Simulation summary

Al4MgO8Zn [F-43m], N(O) center (next to 3 Al and 1 Mg), 3.12% N-doped
functional: DFT (PBEsol)
remark: doubtful
maximum atom-resolved spin moment: 0.459 Bohr magnetons

B4NbW [P-6m2], neutral V(Nb) center, supercell of 48 atoms
functional: DFT (PBE)
DOS near EF (about ±0.4 eV): 0.236 states/eV per atom

Sc3AlIn2N6 [C2/m]
functional: DFT (r2SCAN)
formation energy per atom: -1.24 eV atom⁻¹

η-AuSn4 [Ccce], (001) surface, 13.0 Å film
functional: DFT (PBEsol)
average nearest-neighbour interatomic distance: 2.783 Å
separation of the film's two opposite outermost atomic planes: 11.91 Å
minimum nearest-neighbour distance: 2.709 Å

Ga4As3P [P-43m]
functional: DFT (PBE)
ρ_calc: 4.830 g/cm³
average nearest-neighbour interatomic distance: 2.438 Å
unit-cell parameter a: 5.686 Å
average distance from P to its 4 nearest neighbors: 2.415 Å
average distance from As to its 4 nearest neighbors: 2.478 Å

O2SrZr(11-20) surface [R3m], film thickness 3.6 Å
functional: DFT (PBEsol)
surface energy σ: 0.50 J/m2

tin disulfide, two-dimensional (2D) nanosheet
functional: DFT (PBE)
electron affinity χ: 5.42 eV

filled skutterudite Fe4LaSb12, neutral Fe(Sb) center, supercell of 34 atoms
functional: DFT (PBEsol)
remark: doubtful
net spin magnetization integrated over the cell: 1.326 Bohr magnetons
maximum atom-resolved spin moment: 2.534 Bohr magnetons

MgZnO2 [Cmmm]
functional: HSE03
calculated Eg^dir: 3.427 eV
lab value: MgZnO2 (alloy, P63mc): band gap 4.5 eV (film)

ordered MnSi0.5Ge0.5(001) surface [P2_1], film thickness 4.6 Å
functional: SevenNet-l3i5 (machine-learned potential)
surface energy σ: 1.49 J/m2

BRe2SiY [Cmcm]
functional: MACE-MPA-0 (machine-learned potential)
volume per atom: 16.2 Å³ per atom

AgCrSeTe(11-20) surface [R3m], film thickness 6.5 Å
functional: DFT (PBEsol)
ionization potential: 5.07 eV

Ge2N4Si [R3m], Ga(Si) center (6-fold site), 1/4 substitution
functional: DFT (PBEsol)
substitutional energy: 3.48 eV

α-germanium telluride(11-20) surface [R3m], film thickness 8.4 Å
functional: LAK
electron affinity χ: 3.98 eV
lab value: GeTe (R3m): electron affinity 4.2 eV (2e+20 carriers per cm³, from Al-Al2O3-GeTe junction, tunnelling)

YAuSn [P63mc], neutral Au vacancy, 36-atom cell, from the pure elements
functional: DFT (PBEsol)
E_f: 1.70 eV

NbSi6W2(001) surface [C2/m], film thickness 9.0 Å
functional: DFT (PBEsol)
work function φ: 4.31 eV